Computed values

As measured, Fe3O4 (Fd-3m) has a volume of 10.57 Å³/atom (diffraction). We ran DFT (PBEsol) on inverse spinel Fe₃O₄ and found that its mean atomic volume is 10 A^3/atom.